Calculated properties

Within HSE06, the (010) surface of La2YIn3Te6 (C2/m) (20.0 Å film) is found to have a calculated bandgap energy of 0.81 eV.
Within PBEsol, ordered Ba0.5Sr0.5Po (P4/mmm) is found to have a volume per atom of 41.6 Å³ per atom.
Within PBEsol, the (110) surface of NbW2Mo (F-43m) (6.7 Å film) is found to have a surface energy γ of 3.36 J/m2.
Within HSE06, ordered CuAlSeTe0.5S0.5 (P1) is found to have a hole conductivity effective mass (directional harmonic mean) of 0.420 mₑ.
the (110) Al2 Ir1 Rh1 surface (Fm-3m) (4.2 Å thin film) was studied in sX-LDA (remark: doubtful: it includes the strain energy of another functional's geometry), where its surface energy γ equals 2.35 J/m2.
Si incorporated on the Ge sublattice (Si_Ge) in ordered BeSn0.5Ge0.5As2 (I-4) (on 1 of 4 sublattice sites) was studied in r2SCAN, where its ΔE_sub equals -0.17 eV.
Within r²SCAN+rVV10, Ge substituting for P in CsRbCd2P2 (P-3m1) (1 in 8) (remark: doubtful: the moment doesn't fit the electron count, so bands are partly filled on this k-mesh) is found to have a calculated max. energy gap near E_F of 0.302 eV and a calculated energy of the lowest unoccupied state relative to the highest occupied state of 0.000 eV.
Within EV93, Sb incorporated on the Cd sublattice (Sb_Cd) in B2 Cd1 Ge1 O6 (R-3) (on 1 of 4 sublattice sites) is found to have a calculated max. energy gap near E_F of 3.583 eV and a calculated energy of the lowest unoccupied state relative to the highest occupied state of 0.000 eV.
Within LDA, the (10-10) Ca2 Pd1 surface (P-62m) (20.5 Å thin film) is found to have a WF of 1.76 eV.
Within r2SCAN, the (11-20) surface of TiSi2C3 (P3m1) (4.7 Å film) is found to have a surface energy γ of 2.56 J/m2.
Within HSE06, the (001) surface of WPt2Ni2 (C2/m) (8.6 Å film) is found to have a N(E) within ~0.2 eV of E_F of 0.782 states/eV per atom.
Within r2SCAN, a neutral Pd vacancy in UPd2S4 (C2/c) (28-atom cell, from the pure elements) is found to have an energy of formation of 1.91 eV.
Within r2SCAN, Mn incorporated on the Nb sublattice (Mn_Nb) (6-fold site) in C3 Nb2 V2 (R3m) (on 1 of 8 sublattice sites) is found to have a ΔE_sub of 2.50 eV.
Within r2SCAN, Co incorporated on the Ir sublattice (Co_Ir) in Al1 Ir2 Mg3 Y3 (P31m) (on 1 of 6 sublattice sites) is found to have a ΔE_sub of 2.28 eV.
the (001) Al4 Cr1 Hf1 surface (Pmma) (19.7 Å thin film) was studied in HSE12 (remark: doubtful: it includes the strain energy of another functional's geometry), where its surface energy γ equals 0.74 J/m2.
Within LDA, Se substituting for S in MgCd3STe3 (P3m1) (1 in 4) is found to have a calculated max. energy gap near E_F of 0.616 eV and a calculated energy of the lowest unoccupied state relative to the highest occupied state of 0.616 eV.
Within PBEsol, LaPdIn4 (Cmcm) is found to have a volume per atom of 23.4 Å³ per atom.
Cd incorporated on the Ge sublattice (Cd_Ge) in C11b molybdenum digermanide (x_Cd = 25%) was studied in HSE06, where its N(E) within ~0.4 eV of E_F equals 0.441 states/eV per atom.
Within PBEsol, a neutral vacant S site (Va_S) in P1 S4 Sc4 (I4/m) (36-atom simulation cell, with respect to the elemental phases) is found to have an energy of formation of 4.21 eV.
A neutral C-on-N antisite in CrTiCN (P-1) (32-atom cell) was studied in HSE06 (remark: doubtful: the cells may differ in a second way, such as a distortion that only some of them made, so their differences needn't come from the stated change), where its maximum atom-resolved spin moment equals 2.354 μB.
Ir substituting for Pt in SrPt2Cd4 (P42/mnm) (1 in 8) was studied in r2SCAN, where its mean distance between the dopant and its 6 nearest neighbours equals 2.743 angstrom and its change in cell volume per atom equals -0.233 %.
Within HSE06, In3 Mg3 Ni1 Rh2 (P-62m) (remark: doubtful: it includes the strain energy of another functional's geometry) is found to have a formation enthalpy of -0.41 eV/atom.
ordered Sc4CTe0.5Se0.5S (C2/m) was studied in r2SCAN, where its formation enthalpy equals -1.22 eV/atom.
Within r2SCAN, W incorporated on the Mo sublattice (W_Mo) (next to 6 S) in Mo1 S3 Te1 V1 (P-6m2) (on 1 of 6 sublattice sites) is found to have a N(E) within ~0.4 eV of E_F of 0.327 states/eV per atom, a spin polarisation near the Fermi level of -25.12 %, a total spin magnetic moment of the cell of 5.717 μB and a maximum atom-resolved spin moment of 0.975 μB.
Within HSE12s, the (110) Co1 Ga1 Zr4 surface (P4/mcc) (9.2 Å thin film) is found to have a calculated bandgap energy of 0.00 eV.
Within PBEsol, Au1 Sc1 Sn1 (P-62m) is found to have a volume per atom of 20.6 Å³ per atom. Measurements on Au1 Sc1 Sn1 (F-43m) find a volume of 22.04 Å³/atom (diffraction).
the (111) Sr1 Tl3 surface (Pm-3m) (8.4 Å thin film) was studied in HSE06 (remark: doubtful: it includes the strain energy of another functional's geometry), where its surface energy γ equals 0.42 J/m2.
Ir1 S1 Sb1 (Pca2_1) was studied in SevenNet-l3i5 (machine-learned potential), where its volume per atom equals 19.0 Å³ per atom. In the lab, it shows a volume of 18.23 Å³/atom (diffraction).
the (001) Mo2 Ta5 surface (C2/m) (14.3 Å thin film) was studied in EAM (force field), where its surface energy γ equals 2.55 J/m2.
Bi4 Mg20 Ni1 Rh15 (I4mm) was studied in r²SCAN-L, where its N(E) within ~0.4 eV of E_F equals 0.500 states/eV per atom.
Within HSE06+D3(BJ), Si incorporated on the Ga sublattice (Si_Ga) in ordered In0.75Ga0.25Te0.25Se0.75 (R3m) (on 1 of 4 sublattice sites) is found to have a calculated max. energy gap near E_F of 0.360 eV and a calculated energy of the lowest unoccupied state relative to the highest occupied state of 0.000 eV.
Ni3 Ti7 (P6_3mc) was studied in SevenNet-l3i5 (machine-learned potential), where its softest optical mode frequency at q = 0 (negative if unstable) equals 59.96 cm^-1.